In₃BN₃P (P3m1), ε_biax = +2% in the (112̄0) plane, all other strains zero; optB88-vdW; calculated energy gap: 0.00 eV
Cr₂MoRh₆Pt₃ (C2/m); DFT (LDA); DOS within ~0.4 eV of EF: 1.056 states/eV per atom; spin polarization near the Fermi level: 37.91 %; highest spin moment of any atom: 2.471 Bohr magnetons
CaAl₂O₄ (monocalcium aluminate) (P2₁/m), under biaxial strain of +1.6% in the (001) plane; hybrid DFT (HSE06); lowest zone-center optical phonon frequency (negative if imaginary): 141.4 cm-1
ordered Ge₀.₁₂₅Si₀.₈₇₅ (R3); SCAN; DOS within ~0.2 eV of EF: 0.052 states/eV per atom
ordered Sc₀.₅Al₀.₅N (C2/m); hybrid DFT (HSE06); calculated energy gap: 1.91 eV
NaH₃N₃C₃O₃Cl (R3m), under biaxial strain of -2.25% in the (0001) plane; DFT (r2SCAN); lowest zone-center optical phonon frequency (negative if imaginary): 33.62 cm-1; one-third of the trace of the high-frequency dielectric tensor: 2.309; mean long-wavelength refractive index: 1.520; signed birefringence (nε − nω): -0.236
RbBaSb (F4̄3m); DFT (PBEsol); volume per atom: 47.3 Å3/atom
CrCu₃Se₄ (P4̄3m); DFT (r2SCAN); total magnetic moment per atom: 0.13 μ_B/atom
LaNiO₂ (P4/mmm); GAM; total magnetic moment per atom: 0.01 μ_B/atom
Sr₃Y₂O₆ (I4/mmm); DFT (r2SCAN); ΔEf: -3.22 eV atom⁻¹
CaSeO4 (I-4); DFT (r2SCAN); calculated energy gap: 5.01 eV
wolframite-type gallium tantalate, under biaxial strain of -1.2% in the (001) plane; DFT (r2SCAN); total energy per atom referenced to zero strain: 3.778 meV atom⁻¹; average in-plane stress (tensile positive): -4.847 GPa
WAs₂ (tungsten diarsenide) (C2/m), ε_biax = +1% in the (001) plane, all other strains zero; optB86b-vdW; calculated energy gap: 0.00 eV
V3S2 (I4/mmm), on the lattice of Ta3S2; hybrid DFT (HSE06); calculated energy gap: 0.00 eV
Al₈PAs₃Sb₄ (R3m); PET-MAD-S 1.6 (machine-learned potential); B0: 59 GPa
ordered GaP₀.₄Sb₀.₆ (I4̄m2); DFT (PBEsol); B0: 62 GPa
monoclinic barium bismuthate (C2/m); hybrid DFT (HSE06) (remark: without LO-TO splitting); highest optical phonon frequency at Γ: 574 cm-1 [experiment: highest zone-centre phonon 570 cm⁻¹ (monoclinic distorted perovskite, Raman scattering)]
Au2Ni3AgIn2 (C222); SevenNet-l3i5 (machine-learned potential); lowest zone-center optical phonon frequency (negative if imaginary): 47.05 cm-1
hexagonal-diamond Ge (P63/mmc), +1% uniaxial strain along [1-100]; GFN1-xTB (tight binding); lowest zone-center optical phonon frequency (negative if imaginary): 49.19 cm-1
Na₂InGaH₄ (Amm2); GW (G0W0@r2SCAN); calculated smallest direct gap: 2.036 eV
In₂CdF₄ (I4/mmm); r2SCAN+rVV10 (remark: without LO-TO splitting); highest optical phonon frequency at Γ: 369 cm-1
Pb₅SnS₅Se (P3m1), under biaxial strain of +2.4% in the (0001) plane; DFT (r2SCAN); out-of-plane strain normal to (0001): -2.496 %
In₅Zn (C2/m); hybrid DFT (HSE06) (remark: doubtful: it relaxed to a cell whose proportions differ from the given one's by over 8%); ΔEf: 0.05 eV atom⁻¹
Pd2AuZn3 (P4/mmm); PET-OMAD-S (machine-learned potential); elastic modulus C44: 67.94 GPa; νH: 0.370; polycrystalline P-wave velocity: 4.128 km s⁻¹; polycrystalline shear wave velocity: 1.876 km s⁻¹; Debye characteristic temperature from elastic data: 259.8 K
BaCd₄La (F4̄3m), keeping the BaMg₄La lattice; LAK; DOS within ~0.2 eV of EF: 0.715 states/eV per atom
LiICl₂ (P6₃/mmc); r2SCANh+SOC; calculated smallest direct gap: 1.435 eV
Ga₂O₃ (gallium oxide) (Ia3̄); r2SCAN+D3(BJ); total (electronic + ionic) dielectric constant: 12.1 [experiment: Ga2O3 (β, monoclinic, C2/m): static permittivity 10]
Cd₃Ag (Cmmm); DFT (LDA); calculated energy gap: 0.00 eV
half-Heusler LuNiSb, pressurized to 4 GPa; hybrid DFT (HSE06); calculated smallest direct gap: 1.609 eV
TaNbMn (Ima2); MS0; ΔEf: 0.09 eV atom⁻¹
Ta₄W (R3̄m); MACE-MPA-0 (machine-learned potential); lowest zone-center optical phonon frequency (negative if imaginary): 115.0 cm-1
ceria (CeO2) (Fm-3m), -0.8% biaxial strain in the (001) plane; DFT (PBEsol); crystal density: 7.322 g/cm3; mean nearest-neighbour distance: 2.332 Å; minimum distance from O to its nearest neighbors: 2.332 Å; largest O–ligand distance in the first coordination shell: 2.332 Å; out-of-plane strain normal to (001): 0.505 % [experiment: unstrained CeO2 (Fm-3m): density 7.3 g/cm³ (approximate)]